Calculated properties

DFT-PBEsol gives tetragonal LaNiAs2 (space group P4/nmm) (remark: without LO-TO splitting) a highest Γ-point phonon frequency of 243 cm⁻¹. rev-vdW-DF2 gives tetragonal lithium metaarsenite (LiAsO2) (space group P4/nmm) (remark: without LO-TO splitting) a highest Γ-point phonon frequency of 815 cm⁻¹. DFT-PBEsol predicts that Nb8Re (space group I4/mmm) (remark: without LO-TO splitting) has a highest Γ-point phonon frequency of 219 cm⁻¹. hybrid DFT (HSE06) predicts that cubic UV2 (space group Fd-3m) (remark: without LO-TO splitting) has a highest Γ-point phonon frequency of 321 cm⁻¹. PET-OMAD-S (machine-learned potential) predicts that rhombohedral ordered Mg0.25Cd0.25Zn0.5S (space group R3m) (remark: without LO-TO splitting) has a highest Γ-point phonon frequency of 382 cm⁻¹. PET-MAD-S 1.6 (machine-learned potential) predicts that monoclinic ZnPdAg3 (space group Cm) (remark: without LO-TO splitting) has a highest Γ-point phonon frequency of 180 cm⁻¹. DFT-PBEsol gives tetragonal HfFeAuSi2 (space group I-4m2) (remark: without LO-TO splitting) a highest Γ-point phonon frequency of 564 cm⁻¹. DFT-PBEsol predicts that hexagonal Zr6WSb2 (space group P-62m) (remark: without LO-TO splitting) has a highest Γ-point phonon frequency of 213 cm⁻¹. PET-OMat-S (machine-learned potential) gives EuAg2GeSi (space group I4mm) (remark: without LO-TO splitting) a highest Γ-point phonon frequency of 347 cm⁻¹. In experiments on CoLa2MnO6 (P21/c), the highest zone-centre phonon is 642 cm⁻¹ (polycrystal, 295 K, Raman). DFT (r2SCAN) gives rhombohedral CoLa2MnO6 (remark: without LO-TO splitting) a highest Γ-point phonon frequency of 636 cm⁻¹. Measurements on Se (P3121) find a highest zone-centre phonon of 237 cm⁻¹ (trigonal selenium, single crystal, A1, Raman). DFT (LDA) predicts that trigonal elemental selenium (space group P3121) (remark: doubtful: it relaxed to a cell whose proportions differ from the given one's by over 8%; without LO-TO splitting) has a highest Γ-point phonon frequency of 198 cm⁻¹. MACE-MPA-0 (machine-learned potential) gives tetragonal Nb7Pt (space group I4/mmm) (remark: without LO-TO splitting) a highest Γ-point phonon frequency of 217 cm⁻¹.